Within DFT (PBEsol), Mn₁₆Rh₁₅AgSi₁₆ in Cm is found to have a formation energy from the elements of -0.50 eV/atom.

A H interstitial defect (Hᵢ) in Hf₂Ni₇ in C2/m was studied in DFT (r2SCAN), where its binding energy Eb of one inserted H atom equals 0.27 eV, its lattice volume expansion due to a single hydrogen interstitial equals 1.8 Å^3 and its net cell magnetic moment change ΔM for one added H atom equals 0.00 μB.

In the lab, MgZnO2 (alloy, P63mc) shows a band gap of 4.5 eV (film). Within G0W0 from r2SCAN, MgZnO2 in Pmc21 is found to have a computed G0W0 band gap of 4.75 eV.

Within r2SCAN+rVV10, the (112) facet of dizirconium silicide (Zr₂Si) in I4/mcm is found to have a WF of 3.37 eV.

Within r2SCAN+rVV10, AlHF2 in C2/c is found to have a D_calc of 2.76 g/cc, a decomposition energy (negative if stable) of 34 meV/atom and a cohesive energy of 4.56 eV/atom.

ZnBeGe2N4 in I-4 was studied in TASK, where its computed band gap Eg equals 3.45 eV.

Ba₂Ca(BO₃)₂ in C2/m was studied in r2SCAN+rVV10, where its computed band gap Eg equals 4.83 eV.

Within DFT (r2SCAN), CaRh₂Sn in Fm3̄m is found to have a D_calc of 8.67 g/cc, a decomposition energy (negative if stable) of 30 meV/atom, a cohesive energy of 4.63 eV/atom and a total DOS at the Fermi energy of 0.30 per eV per atom.